First-principles data

LDA predicts that InAg2Ti (space group F-43m) has a formation energy from the elements of -0.04 eV/atom.

HSE06 gives Na2PbSnCl6 (space group R3) (remark: without LO-TO splitting) an ω_max(Γ) of 236 cm^-1.

PBEsol gives CdZn3Se4 (space group R3m) (+1.2% biaxial strain in the (11-20) plane) (remark: without LO-TO splitting) an ω_max(Γ) of 229 cm^-1.

PBEsol predicts that ordered Ba1.5Sr0.5PbS4 (space group C2) (in the Ba3SrSn2S8 lattice) has a softest optical mode frequency at q = 0 (negative if unstable) of 47.38 cm^-1, an orientationally averaged electronic relative permittivity ε_r,∞ of 6.721 and a long-wavelength refractive index n_∞ averaged over polarisation directions of 2.592.

PET-OMat-S (machine-learned potential) predicts that CsCl-type rhodium aluminide has a mean atomic volume of 13.5 Å3/atom.

r2SCAN+D3(BJ)-ATM+SOC predicts that ScCs2Cl5 (space group P4/mmm) has a formation energy from the elements of -2.49 eV/atom.

r²SCAN predicts that AlSr3O (space group Pm-3m) has a ρ_calc of 3.680 g cm⁻³, a mean nearest-neighbour distance of 2.798 angstrom, a cell parameter a of 5.167 angstrom and an avg. NN distance at the Sr site (2 neighbors) of 2.584 angstrom.

LDA gives NiPtHf2Ge2 (space group R3m) a conduction-band effective mass of 0.74 m_e.

AM05+U predicts that O3-sodium cobalt oxide (biaxially strained by -2% in the (0001) plane) has a total energy per atom referenced to zero strain of 9.367 meV atom⁻¹ and a half-trace of the in-plane stress tensor (compression negative) of -7.976 GPa.

HISS+SOC gives PtTe (space group Cmcm) a DOS within ~0.2 eV of E_F of 0.307 states/eV per atom and a ⟨v_F⟩ of 9.629 10⁵ m/s.

r²SCAN predicts that SnGe3 (space group P-4m2) (+2.25% shear strain between [110] and [001]) has a DOS within ~0.2 eV of E_F of 0.034 states/eV per atom, a total energy per atom referenced to zero strain of 2.055 meV atom⁻¹ and a shear stress τ of 1.146 GPa.

HSE06 gives AuRbF6 (space group R-3m) a B_0 of 13 GPa.

LDA predicts that AlAuZr (space group F-43m) has a B_0 of 137 GPa.

HSE12s predicts that CuAg (space group Pm-3m) has a theoretical E_gap of 0.00 eV.

LDA predicts that CaAgSeCl (space group R-3m) (remark: without LO-TO splitting) has an ω_max(Γ) of 255 cm^-1.

HISS predicts that Zn3V2Nb (space group C2/m) has a DOS within ~0.2 eV of E_F of 0.422 states/eV per atom.

mBEEF predicts that Ni2TaMg (space group P4/mmm) has a DOS within ~0.2 eV of E_F of 0.493 states/eV per atom and a ⟨v_F⟩ of 4.289 10⁵ m/s.

PBEsol predicts that α-Sn (space group Fd-3m) (+3% biaxial strain in the (001) plane) has a mean atomic volume of 35.9 Å3/atom. In experiments on unstrained Sn (Fd-3m), the volume is 34.19 Å³/atom (diffraction).

optB88-vdW gives ordered In0.5Ga0.5Se0.5Te0.5 (space group P3m1) (biaxially strained by -1.5% in the (0001) plane) a total energy per atom referenced to zero strain of 3.184 meV atom⁻¹ and a half-trace of the in-plane stress tensor (compression negative) of -1.149 GPa.

PBEsol gives K2Mg2PSb (space group P4mm) (remark: doubtful) a static dielectric constant of 12.4.

TASK predicts that SnCs2ClBr5 (space group I4mm) (remark: doubtful) has a hole eff. mass (directional harmonic avg.) of 1.665 m_e.

PBEsol+SOC predicts that PdNiCo4Fe6 (space group C2/m) has a magnetic moment of 1.97 μB per atom.

LDA gives ordered HfAuIn0.5Ga0.5 (space group P-4m2) (remark: doubtful: it includes the strain energy of another functional's geometry) a mixing energy relative to HfAuIn and HfAuGa in the F-43m structure of 9.796 meV atom⁻¹.

LDA gives C2F6O3 (space group P-1) (P = 6 GPa) a theoretical lowest direct bandgap of 4.686 eV.

rigid-ion Morse (force field) predicts that SrZnO2 (strontium zinc oxide) (space group Cmcm) has a softest optical mode frequency at q = 0 (negative if unstable) of -38.94 cm^-1.

rVV10 gives PtCl3I (space group C2/m) (biaxially strained by -1.2% in the (001) plane) a total energy per atom referenced to zero strain of 1.458 meV atom⁻¹ and a half-trace of the in-plane stress tensor (compression negative) of -0.783 GPa.

PBEsol predicts that AlBeSiP3 (space group Cc) has a polycrystalline shear wave velocity of 4.847 km s⁻¹ and a Debye temperature (elastic) of 613.9 K.

PBEsol on HSE06 bands + spin-orbit coupling predicts that InPS4 (space group I-4) (uniaxial strain ε = +1% along [001]) has an isotropic average of the electron mobility at T = 300 K of 58.45 cm²/Vs, an electron mobility μ_e in the loading direction at T = 300 K of 48.50 cm²/Vs, an average μ_e perpendicular to the stress direction at T = 300 K of 63.43 cm²/Vs, a hole mobility at 300 K averaged over x, y and z of 19.45 cm²/Vs, a hole mobility parallel to the applied stress at 300 K of 22.48 cm²/Vs and an average hole mobility perpendicular to the stress at 300 K of 17.93 cm²/Vs.

DD-PBE0+SOC gives Sr2SnO4 (strontium orthostannate) (space group P2_1/m) (P = 4 GPa) a theoretical E_gap of 5.47 eV. Experiment gives Sr2SnO4 (Cmce) at ambient pressure an optical gap of 4.6 eV (roughly, at an unstated temperature, by optical absorption).

HISS gives Si5C3Ge2 (space group I-4m2) (biaxially strained by +1.6% in the (001) plane) (remark: doubtful) a total energy per atom referenced to zero strain of 6.881 meV atom⁻¹.

HSE06 gives In2CuAuTe4 (space group I-42m) a theoretical E_gap of 0.44 eV.

LDA (VWN) gives fcc platinum a theoretical E_gap of 0.00 eV. In the lab, it shows a band gap of 0 eV (a metal, no gap).